magnesium oxide MgO, (111) biaxial strain, ε = -1%; DFT-PBE; volume: 9.5 Å³/atom [experiment: unstrained MgO (Fm-3m): volume = 9.34 Å³/atom (diffraction)]
rock salt ScS in Fm-3m, biaxially strained by +3% in the (111) plane, cell otherwise fixed; DFT-r2SCAN; computed band gap: 0.00 eV [experiment: unstrained ScS (Fm-3m): band gap = 0 eV (metallic, no gap)]